Calculated properties

[r2SCAN+U+rVV10] MnTcI6 [P312, #149]: maximum on-site magnetic moment = 4.57 Bohr magnetons, saturation magnetic polarisation Js = 0.00 T, energetic preference for ferromagnetism over the lowest-lying alternative ordering = -23 meV per magnetic atom
[GGA-PBE] bismuth vanadate (BiVO4) [P4/nbm, #125]: ρ_calc = 6.89 g/cm³, decomposition energy (negative if stable) = 77 meV atom⁻¹, crystal binding energy relative to isolated atoms = 5.30 eV per atom; vs measured: BiVO4 (pucherite, Pbcn): density = 6.57 g/cm³
[r²SCAN] HgZrTe2 [P63/mmc, #194]: G = 12 GPa, Young's modulus = 29 GPa
[r²SCAN] Y8Pt7As5 [P4/mmm, #123]: V/N = 21.7 A^3/atom
[r2SCAN+rVV10] CuCrZrSe4 [Imma, #74]: ρ_calc = 5.74 g/cm³, decomposition energy (negative if stable) = 11 meV atom⁻¹, crystal binding energy relative to isolated atoms = 4.54 eV per atom, D(EF) = 0.01 per eV per atom
[r²SCAN] Cs2CdV2O6Cl2 [Cm]: ρ_calc = 3.90 g/cm³, decomposition energy (negative if stable) = -4 meV atom⁻¹, crystal binding energy relative to isolated atoms = 4.73 eV per atom
[r2SCAN+U] MgCoBO4 [Imma]: ρ_calc = 4.79 g/cm³
[GGA-PBE] Ca3Fe2O6 [I4/mmm, #139]: heat of formation = -2.21 eV per atom
[GGA-PBE] Ca5Ni2B4N6 [C2, #5]: V/N = 13.4 A^3/atom
[r²SCAN] Th2HfPt3Sn3 [Imm2, #44]: V/N = 24.6 A^3/atom
[r2SCAN+rVV10] 1T-VSeS [P3m1, #156]: heat of formation = -0.95 eV per atom
[HSEsol] Al2Se3 [Pna21]: computed electronic band gap = 3.24 eV; vs measured: Al2Se3 (defect wurtzite, P63mc): band gap = 3.1 eV (300 K)
[HSE] Na2CaHfO4 [C2/m, #12]: heat of formation = -2.73 eV per atom
[HSEsol] double perovskite Cs2AgInBr6 [Fm-3m]: V/N = 32.6 A^3/atom
[GGA-PBE] Ca2SnO4 [Pbam]: heat of formation = -2.47 eV per atom
[r2SCAN+U with independent particles and HSE06's gap, where absorption reaches 1 per μm] Cr3TiO6 [P1, #1], gap: HSE06, wavelength: 589, thickness: 500 (remark: by direct transitions alone, 0.12 eV above the indirect gap): optical absorption edge taken at α = 1 μm⁻¹ = 2.06 eV
[r²SCAN] double perovskite Ba2ScOsO6: heat of formation = -2.79 eV per atom
[r²SCAN] K4Ti3O8 [R-3m, #166]: ρ_calc = 2.61 g/cm³, decomposition energy (negative if stable) = 50 meV atom⁻¹, crystal binding energy relative to isolated atoms = 5.44 eV per atom
[HSE06, on r2SCAN's cells] Cs2TlInF6 [Fm-3m, #225]: pressure coefficient of the HSE06 band gap = -94.7 meV per GPa, volume deformation potential aV of the HSE06 bandgap = 3.59 eV
[r2SCAN+rVV10] Mn5Ni4Be2Sb [P4/mmm]: V/N = 12.4 A^3/atom
[r²SCAN] high-temperature clinopyroxene LiCrSi2O6: maximum on-site magnetic moment = 2.38 Bohr magnetons, saturation magnetic polarisation Js = 0.00 T, energetic preference for ferromagnetism over the lowest-lying alternative ordering = -3 meV per magnetic atom; vs measured: LiCrSi2O6 (P21/c): ordered moment = 2.06 μB (for Cr, by neutron diffraction)
[r²SCAN] CuBS2 [P-4m2, #115]: net magnetization = 0.00 Bohr magnetons per atom
[r²SCAN] Mn5F12 [C2/m]: heat of formation = -2.85 eV per atom
[GGA-PBE] Y2W3Si4 [P21/c, #14]: heat of formation = -0.54 eV per atom
[r²SCAN] Li3MgPd4Bi2 [R3m, #160]: net magnetization = 0.00 Bohr magnetons per atom
[GGA-PBE] beta-Tl3VO4 [Imm2]: ρ_calc = 7.10 g/cm³, decomposition energy (negative if stable) = 17 meV atom⁻¹, crystal binding energy relative to isolated atoms = 4.53 eV per atom
[r2SCAN+U] Mn4NF5 [C2, #5]: net magnetization = 0.00 Bohr magnetons per atom
[GGA-PBE] MgNiSi2 [Cmcm, #63]: ρ_calc = 4.05 g/cm³, decomposition energy (negative if stable) = 33 meV atom⁻¹, crystal binding energy relative to isolated atoms = 4.14 eV per atom, D(EF) = 0.30 per eV per atom
[r²SCAN] K3Au5Tl [Imma]: net magnetization = 0.00 Bohr magnetons per atom
[a test of r2SCAN's magnetic order (no splitting calculated)] Cs3MnO3 [P-1, #2]: mean altermagnetic spin-splitting energy calculated with the HSE06 hybrid functional = 0.000 eV
[GGA-PBE] K2MnP [P4/nmm, #129]: V/N = 36.6 A^3/atom
[r2SCAN+D4] Nb2AsTe2 [P-3m1, #164]: V/N = 23.5 A^3/atom